Formula; Space group; Case; expt.; Method; Mean atomic volume [Å^3/atom]
monoclinic HfSnPt2Se8; P2/m; -1.2% uniaxial strain along [100]; -; MACE-MPA-0+D3(BJ) (machine-learned potential); 22.9
monoclinic K2LiScI5Br; Cm; -; -; r²SCAN; 36.8
Sr2BiTaO6; R-3; -; -; r2SCAN+D3(BJ)-ATM; 14.7
HfSiO4; I41/amd; -; volume = 10.73 Å³/atom (diffraction); MS1; 10.7
TiRuTe; F-43m; -; -; PET-MAD-S 1.6 (machine-learned potential); 19.0
rhombohedral KScSeTe; R3m; -; -; DFT-LDA; 26.8
AgAu2Cu2; C2/m; -; -; GGA-PBEsol; 14.8
rhombohedral HfW2Si2C5; R3m; -; -; HSE; 12.4
monoclinic La4Ga2Sn3Ge3; C2; -; -; GGA-PBEsol; 25.4
trigonal Ba2CdH6; P-3m1; -; -; TM; 14.1
trigonal LaAl2C2; P-3m1; -; -; GGA-PBEsol; 13.8
L12 Pt3In; Pm-3m; +2.25% uniaxial strain along [111]; unstrained Pt3In (Pm-3m): volume = 15.86 Å³/atom (diffraction); HSE; 16.2